First-principles data

KNbS2 (P63/mmc, no. 194) by HSE06 -> calculated VBM–CBM gap 1.28 eV
Na2GeO3 (sodium germanate) (Cmc21, no. 36) by r2SCAN -> formation energy per atom -1.95 eV/atom
PdTl (Pm-3m, no. 221) by r2SCAN -> width of the spectral range with hyperbolic behavior 0.00 eV, chroma C* 12, L* value 81, CIE a* 4, b* color value (+ yellow, − blue) 11, smallest principal value of ħω_p 6.99 eV
BIr3Th (Pm-3m, no. 221) by r2SCAN -> magnetic moment per atom 0.00 μB/atom
Li2PtTe (F-43m) by r²SCAN+rVV10 -> volumetric mass density 8.64 g/cm3, energy relative to competing phases 247 meV/atom, energy of cohesion 3.63 eV/atom, electronic density of states at the Fermi level N(E_F) 0.10 per eV per atom
Sr3Pd3GeP2 (P-6m2) by r²SCAN+rVV10 -> volumetric mass density 5.87 g/cm3, energy relative to competing phases 26 meV/atom, energy of cohesion 4.35 eV/atom, electronic density of states at the Fermi level N(E_F) 0.48 per eV per atom
Al4C4CaTh (P-3m1, no. 164) by r2SCAN -> phonon-limited resistivity at 300 K along the most conductive direction (r2SCAN) 42.19 μΩ-cm, resistivity anisotropy ρ_max/ρ_min (r2SCAN) 45.08, phonon contribution to the resistivity at 77 K (Ziman formula, r2SCAN meta-GGA) 8.79 μΩ-cm, phonon-limited TCR at 300 K 0.393 % per K, Drude mean free time of electrons at 300 K from the r2SCAN functional 14.3 fs, plasma energy ħω_p (r2SCAN) 2.34 eV
Bi2CZr2 (P-3m1, no. 164) by r²SCAN+rVV10 -> width of the spectral range with hyperbolic behavior 0.41 eV, chroma C* 3, L* value 80, CIE a* -1, b* color value (+ yellow, − blue) 3, smallest principal value of ħω_p 1.55 eV
CsLiF2 (C2/c) by r2SCAN -> formation energy per atom -3.02 eV/atom
O10Si3SrY2 (P4/mmm, no. 123) by HSE06 -> calculated minimum direct band gap 6.18 eV
CaH4Rb2 (I4/mmm, no. 139), temperature: 600, bands: hse06, doping: 21 by Boltzmann transport at a constant relaxation time (r²SCAN's bands fitted to HSE06's, with spin-orbit coupling) -> thermopower at 600 K for hole doping of 10²¹ cm⁻³ within the constant scattering time approximation 183 uV/K, hole conductivity effective mass at p = 10²¹ cm⁻³ and 600 K 3.08 m_0, complexity factor N_v*K* for p-type doping of 10²¹ carriers/cm³ at 600 K 1.6, (S²σ)_max for hole doping (CRTA, τ = 10 fs, T = 600 K) 30.7 μW/(cm K²), best-axis power factor S²σ at optimal hole doping at 600 K for a relaxation time of 10 fs 33.4 μW/(cm K²), ratio of the maximum p-type power factor along the best axis to the worst-axis power factor at the same carrier concentration and 600 K 1.3
AlBMo MAB phase (Cmcm, no. 63) by r²SCAN+rVV10 -> formation energy per atom -0.48 eV/atom [observed: formation enthalpy = -132 kJ/mol, or -0.456 eV/atom (layered orthorhombic AlBMo, ceramic, 298 K, thermal analysis and calorimetry with literature data for MoB and Al)]